Computed values

Ba2TaMoO6 (space group P4/mmm) by r2SCAN meta-GGA -> computed minimum direct band gap 1.38 eV
CsLiBr2 (space group P4/nmm) by r²SCAN+rVV10 -> computed minimum direct band gap 5.26 eV
ZrIBr2 (space group Amm2) by HSEsol -> computed minimum direct band gap 1.07 eV, calculated density 4.34 g/cm3, energy above the lowest-energy combination of other phases 4 meV/atom
Mn2SeS (space group R3m) by HSE06 hybrid DFT -> computed minimum direct band gap 3.05 eV
SrI2 (strontium iodide) (space group P6_3/m) by HSE06 hybrid DFT -> computed minimum direct band gap 5.01 eV
YbSbO4 (space group Cmmm) by HSE06 hybrid DFT -> computed minimum direct band gap 3.21 eV, calculated density 7.69 g/cm3
Li3YBr6 (lithium yttrium bromide) (space group C2) by HSE06 hybrid DFT -> computed minimum direct band gap 5.40 eV
MgNi(CO3)2 (space group R-3) by r2SCAN meta-GGA -> computed minimum direct band gap 3.29 eV
Na2HgCl4 (sodium tetrachloromercurate(II)) (space group Cmmm) by HSE06 hybrid DFT -> computed minimum direct band gap 3.75 eV
NiCoSe2 (space group P-3m1) by r2SCAN meta-GGA -> computed minimum direct band gap 0.20 eV
RbCd(CO3)F (space group P-6c2) by r2SCAN meta-GGA -> computed minimum direct band gap 3.78 eV [observed: band gap = 5.35 eV (optical absorption edge)]
LaFe2O6 (space group P-31m) by r2SCAN meta-GGA -> computed minimum direct band gap 0.63 eV
BaMnS2 (space group Pnma) by r2SCAN meta-GGA -> computed minimum direct band gap 2.08 eV
IrAsTe (space group Pmn2_1) by HSE06 hybrid DFT -> computed minimum direct band gap 2.01 eV
NaV2O4 (space group Cmcm) by r2SCAN meta-GGA -> computed minimum direct band gap 0.10 eV
LiAlS2 (lithium aluminum disulfide) (space group Pna2_1) by r²SCANh -> computed minimum direct band gap 5.54 eV, calculated density 2.05 g/cm3, energy above the lowest-energy combination of other phases -90 meV/atom
Bi2PtO2Br4 (space group P21/m) by HSE06 hybrid DFT -> computed minimum direct band gap 2.16 eV
MoPO4 (space group Amm2) by DFT (PBE) -> computed minimum direct band gap 0.55 eV
HgZnS2 (space group I-42d) by HSE06 hybrid DFT -> computed minimum direct band gap 1.63 eV
CsLuGeO4 (space group Pnma) by HSEsol -> computed minimum direct band gap 5.16 eV, calculated density 4.94 g/cm3
Cs3Au3As2 (space group P6_3mc) by HSE06 hybrid DFT -> computed minimum direct band gap 2.22 eV
PbLaO2Cl (space group P21/m) by r²SCANh -> computed minimum direct band gap 4.40 eV, calculated density 6.07 g/cm3, energy above the lowest-energy combination of other phases 26 meV/atom
Cs3KSn4 (space group Cmcm) by r2SCAN meta-GGA -> computed minimum direct band gap 1.34 eV
NaCu3Se2 (space group R3m) by HSE06 hybrid DFT -> computed minimum direct band gap 0.18 eV, calculated density 5.51 g/cm3, energy above the lowest-energy combination of other phases 59 meV/atom